Simulation summary

- Si2CGe (space group R3m), (11-20) slab, 7.1 Å thick film: PBE vacuum work function 4.7 eV
- Zr2Ni (space group I4/mcm): PBEsol volume per atom 18 Å³/atom; vs expt.: volume 18.32 Å³/atom (diffraction)
- In2TeSe (space group P4/mmm): SevenNet-0 (machine-learned potential) volume per atom 29 Å³/atom
- Sc2GaN3 (space group Immm): PBEsol arithmetic mean of the Voigt and Reuss shear moduli 128.4 GPa, VRH Young's modulus 320.7 GPa, Poisson's ratio (Hill) 0.249, vL (polycrystal) 8.554 km/s, shear sound speed (polycrystalline) 4.946 km/s, Debye characteristic temperature from elastic data 743.3 K
- chalcopyrite CuAlSe2, (110) slab, 6.0 Å thick film: r2SCAN+D3(BJ)-ATM EA 4.8 eV
- SnSb2S2Te2 (space group R3m), substitutional As impurity at the Te site (As_{Te}) (3-fold site), 1 out of 8: optB88-vdW calculated maximum gap around the Fermi energy 0.207 eV, calculated E_LUMO − E_HOMO 0.000 eV
- 1T-HfS2 (space group P-3m1), sheet, 3 layers: r2SCAN+D3(BJ) cleaving energy 0.3 J m⁻²
- Nb6InSn (space group Pm-3): RPBE (remark: doubtful) electronic density of states near the Fermi level (within about 0.4 eV) 1.193 states/eV per atom
- WMoN2 (space group P-3m1), substitutional Hf impurity at the W site (Hf_{W}), 1 out of 9: PBEsol (remark: doubtful) energy of substitution -2.3 eV
- Fe3Co (space group Cmmm), (010) slab, 5.9 Å thick film: PBEsol spin polarisation near the Fermi level -47.19 %, maximum local spin moment 2.643 μ_B
- CuInS2 (space group P63/mmc), (11-20) surface, 3.9 Å film: LDA (remark: doubtful: it includes the strain energy of another functional's geometry) surface energy γ 0.4 J m⁻²
- Ti4Al3Si4Ge (space group C2): SCAN (remark: doubtful: it includes the strain energy of another functional's geometry) heat of formation -0.4 eV/atom
- SnSi3CGe3 (space group Pmm2), substitutional Ga impurity at the Sn site (Ga_{Sn}), 1 out of 4: r2SCAN energy of substitution -0.8 eV
- Mn3Ir (space group P6_3/mmc), (0001) slab, 5.9 Å thick film: LDA (remark: doubtful) vacuum work function 5.3 eV
- W3Mo2 (space group C2/m): PET-OMAD-S (machine-learned potential) heat of formation 0.0 eV/atom
- AgInTe2 (space group R3m), (11-20) surface, 4.7 Å film: LDA ionization potential (IP) 5.5 eV